Calculated properties

rutile (TiO2) | PBE | volume: 10.7 Å3/atom; vs lab value: volume 10.41 Å³/atom (diffraction)
InGa3AlSb5 (R3m), ε_biax = +2% in the (0001) plane, all other strains zero | PET-OMAD-S+D3(BJ) (machine-learned potential) | E(ε) − E(0): 8.339 meV atom⁻¹ | mean in-plane normal stress in the tension-positive convention: 2.242 GPa
InAlGa2O6 (Cm) | LDA | CBM effective mass: 0.25 m_e
GeHf2N4 (P2_1/m) | MACE-MPA-0 (machine-learned potential) | formation energy from the elements: -1.06 eV/atom